{"formula": "ordered Mo₀.₂₅W₀.₇₅Te₂", "sg": "#6", "case": "neutral vacant Te site (Va_Te) (site 4 of 8), 24-atom cell, from the pure elements", "xc": "PBE+D3(BJ)", "defect formation enthalpy ΔH_f [eV]": 3.09}
{"formula": "Sb4Se3Te3", "sg": "P-1", "case": "neutral Se vacancy (3-fold site), 30-atom cell, from the pure elements", "xc": "PBE+D4", "remark": "doubtful: it includes the strain energy of another functional's geometry", "defect formation enthalpy ΔH_f [eV]": 1.70}
{"formula": "molybdenum sulfide (MoS₂)", "case": "neutral vacant S site (Va_S) in a sheet, 36-atom cell", "xc": "HSE06", "CBM depth below vacuum [eV]": 4.60}
{"formula": "NiCu6", "sg": "C2/m", "xc": "PBEsol", "electronic density of states near the Fermi level (within about 0.2 eV) [states/eV per atom]": 0.433}
{"formula": "ordered In₀.₅Ga₀.₅Te₀.₇₅Se₀.₂₅", "case": "nanosheet", "xc": "r2SCAN", "remark": "doubtful", "CBM depth below vacuum [eV]": 3.70}
{"formula": "MoSSe", "sg": "P-6m2", "case": "neutral S vacancy, 24-atom cell, from the pure elements", "xc": "PET-MAD-S 1.6+D3(BJ) (machine-learned potential)", "defect formation enthalpy ΔH_f [eV]": 3.26}
{"formula": "ordered InSbS₁.₅Te₁.₅", "sg": "#8", "case": "nanosheet, 1 layer", "xc": "PBE+D3(BJ)", "heat of formation [eV/atom]": -0.28}
{"formula": "Zn₆SSe₅", "sg": "#8", "xc": "HSE06@PBE", "computed E_g [eV]": 2.23}
{"formula": "2H-WS2", "sg": "P63/mmc", "xc": "PET-OMat-S (machine-learned potential)", "remark": "doubtful: it includes the strain energy of another functional's geometry", "heat of formation [eV/atom]": -0.81, "lab value": "formation enthalpy -259.4 kJ/mol (thermochemical tables)"}
{"formula": "B₃P₂Sb", "sg": "#119", "xc": "HSE06@PBE", "computed E_g [eV]": 1.11}
{"formula": "beta-SiC (110)", "case": "6.2 Å film, hydrogen-capped", "xc": "HSE06@PBE", "computed E_g [eV]": 3.44, "lab value": "bulk SiC (3C, F-43m): band gap 2.36 eV (300 K)"}
{"formula": "2H-TaS₂", "sg": "#194", "case": "nanosheet, 4 layers", "xc": "r2SCAN+rVV10", "electronic density of states near the Fermi level (within about 0.2 eV) [states/eV per atom]": 0.754}